Computed values

According to PBEsol, MoSiB4 in Immm (on the lattice of MoAlB4) has a density of states within about 0.2 eV of the Fermi energy of 0.262 states/eV per atom, a Drude ħω_p (rms average over x, y and z) of 6.172 eV and a direction-averaged ρλ of 9.800 10⁻¹⁶ Ω m². According to PBEsol, GeSi4C4Sn in I-4 (remark: doubtful) has a relative permittivity εr (electronic contribution, averaged over directions) of 10.45 and a polarization-averaged long-wavelength refractive index of 3.233. At the r2SCAN level, silver iodate in R3m shows a static dielectric constant κ of 10.3. At the PBEsol+DMFT level, MnSnN2 in I-42d (on the lattice of ZnSnN2) shows a long-time d-shell moment in the paramagnet (maximum over sites) of 4.678 μ_B and a largest equal-time local magnetic moment of any d shell of 4.714 μ_B. According to r2SCAN, Ir2TaMg in Fm-3m (remark: without LO-TO splitting) has a highest phonon wavenumber at q = 0 (without LO–TO splitting) of 321 cm-1. At the MACE-MPA-0 (machine-learned potential) level, R-phase BFO (-2% biaxial strain in the (0001) plane) shows a wavenumber of the lowest-lying optical phonon at the Brillouin zone centre (negative if imaginary) of 88.02 cm-1. According to DD-PBE0, InHgRbBr6 in P312 has a calculated minimum direct band gap of 4.505 eV. At the HSE06 level, Al3Ni2Y in P6/mmm shows a wavenumber of the lowest-lying optical phonon at the Brillouin zone centre (negative if imaginary) of 133.7 cm-1. At the PBEsol level, Hf3N4 in Pnma (remark: without LO-TO splitting) shows a highest phonon wavenumber at q = 0 (without LO–TO splitting) of 786 cm-1. At the LDA level, tellurantimony (antimony(III) telluride) (+0.8% uniaxial strain along [1-100]) shows a cell volume per atom of 31.4 Å^3/atom. Experiment gives unstrained Sb2Te3 (R-3m) a volume of 31.97 Å³/atom (302 K, diffraction). According to HSE12, Cu3Ta in Pm-3m (on the lattice of VCu3) has a wavenumber of the lowest-lying optical phonon at the Brillouin zone centre (negative if imaginary) of 105.1 cm-1. At the TASK level, HgZn2SbI3 in Pm shows a calculated minimum direct band gap of 1.372 eV. At the HSE06 level, CdZnGe2P3As in P1 (on the lattice of ZnCdSi2P3As) shows a calculated band gap of 1.71 eV. According to mBEEF, Rh3Ca2As in R-3m (-1% biaxial strain in the (0001) plane) has a cell volume per atom of 17.3 Å^3/atom. According to PBEsol, La4N2O3 in C2/m has a cell volume per atom of 18.8 Å^3/atom. According to r2SCAN, Rh2CuTi3 in P4/mmm has an a of 3.068 Å, a c-axis lattice parameter of 9.284 Å, a theoretical density of 7.849 g cm⁻³, a mean nearest-neighbour distance of 2.657 Å and a mean separation ⟨d⟩ between copper and its 8 closest neighbors of 2.646 Å. According to mBEEF, FeRuO3 in Amm2 (remark: not the ground state; doubtful) has a heat of formation of -1.18 eV/atom. According to PBEsol, Ba3S2Se in P-3m1 has a heat of formation of -2.12 eV/atom. At the MACE-MPA-0 (machine-learned potential) level, YbMn2Sb2 in P-3m1 (remark: not the ground state) shows a wavenumber of the lowest-lying optical phonon at the Brillouin zone centre (negative if imaginary) of 59.29 cm-1. According to PET-OMat-S+D3(BJ) (machine-learned potential), CdRb2Cl2Br2 in I4/mmm has a C44 of 3.24 GPa, a Hill-averaged Poisson ratio of 0.342, a polycrystalline longitudinal sound velocity of 2.837 km/s, a polycrystalline transverse sound velocity of 1.389 km/s and a Debye temperature from elastic constants of 144.4 K. At the PBEsol level, Mo5WC6 in P-6m2 shows a density of states within about 0.4 eV of the Fermi energy of 0.219 states/eV per atom, an arithmetic mean of the Voigt and Reuss shear moduli of 261.9 GPa, a Young's modulus E in the Hill approximation of 638.7 GPa, a C11 of 664.2 GPa, a C12 of 229.9 GPa and a C13 of 183.7 GPa. According to HSE12, Ca2SrO3 in P-3m1 has a calculated band gap of 5.47 eV. According to r2SCAN, RbCsSe2 in Pmc2_1 has a heat of formation of -1.12 eV/atom. According to MACE-MPA-0 (machine-learned potential), Cu2AlNi in I-4m2 (remark: without LO-TO splitting) has a highest phonon wavenumber at q = 0 (without LO–TO splitting) of 292 cm-1.